{"compound": "In2Zn3Se6", "space_group": "P3m1, #156", "method": "r2SCAN+rVV10", "modulus of elasticity in shear [GPa]": 21, "modulus of elasticity [GPa]": 55}
{"compound": "Cu3Ag3P2S8", "space_group": "P1, #1", "system": "carbon interstitial defect", "method": "the study of a defect (r2SCAN, against HSE06's band edges)", "mid-gap defect formation energy in the most favourable chemical-potential limit [eV]": 3.15, "ΔEf of the interstitial (EF at mid-gap, μ of the pure element) [eV]": 3.15}
{"compound": "Ge2Te2Se", "space_group": "Cmc21, #36", "method": "r2SCAN+rVV10", "E_f [eV per atom]": -0.1}
{"compound": "Ca2Ga2O5", "space_group": "Ima2", "method": "r2SCAN", "crystallographic density Dx [g/cm3]": 4.58, "decomposition energy (negative if stable) [meV atom⁻¹]": 9, "E_coh [eV per atom]": 5.30}
{"compound": "cadmium thiogermanate", "space_group": "Cc, #9", "method": "HSEsol", "mean atomic volume [A^3/atom]": 23, "observed": "volume 23.06 Å³/atom (293 K, diffraction)"}
{"compound": "gallium vanadate", "space_group": "I-4, #82", "method": "r2SCAN", "crystallographic density Dx [g/cm3]": 2.63, "decomposition energy (negative if stable) [meV atom⁻¹]": 37, "E_coh [eV per atom]": 5.44}
{"compound": "IrScO4", "space_group": "P21/c, #14", "method": "r2SCAN", "modulus of elasticity in shear [GPa]": 74, "modulus of elasticity [GPa]": 196}
{"compound": "Os2Tb2Ge2B", "space_group": "C2/m, #12", "method": "PBEsol", "crystallographic density Dx [g/cm3]": 11.51, "decomposition energy (negative if stable) [meV atom⁻¹]": -22, "electronic DOS g(EF) [per eV per atom]": 0.43}
{"compound": "Ga2Y4O", "space_group": "P21/m, #11", "system": "(10-1)-oriented surface", "method": "the study of a molecule's splitting in DFT (r2SCAN, on a path from the gas that only a learned potential relaxed)", "remark": "on (10−1)", "dissociative adsorption barrier of gas-phase H2 (r2SCAN) [eV]": 0}
{"compound": "Zn2MgS3", "space_group": "Cc, #9", "method": "r2SCAN", "crystallographic density Dx [g/cm3]": 3.38, "decomposition energy (negative if stable) [meV atom⁻¹]": 19, "E_coh [eV per atom]": 3.43}
{"compound": "NiGeO3", "space_group": "C2/c, #15", "system": "(010)-oriented surface", "method": "r2SCAN+U+rVV10", "surface energy per unit area [J m-2]": 1.3}
{"compound": "SnCdAu2", "space_group": "P21/m, #11", "method": "r2SCAN", "crystallographic density Dx [g/cm3]": 12.22, "decomposition energy (negative if stable) [meV atom⁻¹]": 36, "E_coh [eV per atom]": 2.93, "electronic DOS g(EF) [per eV per atom]": 0.33}
{"compound": "TaHfSe", "space_group": "P4/nmm, #129", "system": "(001)-oriented surface", "method": "optB86b-vdW", "surface energy per unit area [J m-2]": 0.3}
{"compound": "Ni4ZrAs2", "space_group": "P42/mnm, #136", "system": "(211)-oriented surface", "method": "r2SCAN+rVV10", "workfunction [eV]": 4.6}
{"compound": "InEr3S6", "space_group": "Pnnm, #58", "method": "HSE06", "remark": "4f levels left out", "computed direct gap Eg^dir [eV]": 1.83, "computed band gap including spin-orbit coupling [eV]": 1.81}
{"compound": "In2Mg3Sr", "space_group": "C2/m, #12", "method": "r2SCAN+rVV10", "crystallographic density Dx [g/cm3]": 3.98, "decomposition energy (negative if stable) [meV atom⁻¹]": 20, "E_coh [eV per atom]": 2.41, "electronic DOS g(EF) [per eV per atom]": 0.37}
{"compound": "Ir3Te8", "space_group": "R-3, #148", "system": "(21-31)-oriented surface", "method": "r2SCAN+rVV10", "surface energy per unit area [J m-2]": 0.9}
{"compound": "BiPd5Mg", "space_group": "P4/mmm, #123", "method": "r2SCAN", "net spin moment [Bohr magnetons per atom]": 0.0}
{"compound": "Ba2TiO4", "space_group": "P21/c", "system": "(001) surface", "method": "r2SCAN", "surface energy per unit area [J m-2]": 0.7}
{"compound": "Hf3SiN2", "space_group": "P63/mmc, #194", "system": "(20-21)-oriented surface", "method": "r2SCAN", "surface energy per unit area [J m-2]": 1.8}
{"compound": "VTaO4", "space_group": "I41md, #109", "method": "r2SCAN", "incompressibility [GPa]": 232}
{"compound": "WTmC2", "space_group": "Pnma, #62", "method": "r2SCAN", "incompressibility [GPa]": 225}
{"compound": "Fe4Mn4CaSr7O24", "space_group": "R3m, #160", "method": "r2SCAN+U", "max. atomic moment [μB]": 3.55, "μ0M [T]": 0.58, "absolute DOS spin polarization at EF [%]": 6, "energy of the lowest non-ferromagnetic order relative to the ferromagnetic state [meV per magnetic atom]": -22}
{"compound": "Sc4ZrO", "space_group": "C2/m", "system": "(31-2) surface", "method": "the study of a molecule's splitting in DFT (r2SCAN, on a path from the gas that only a learned potential relaxed)", "remark": "on (31−2)", "dissociative adsorption barrier of gas-phase H2 (r2SCAN) [eV]": 0}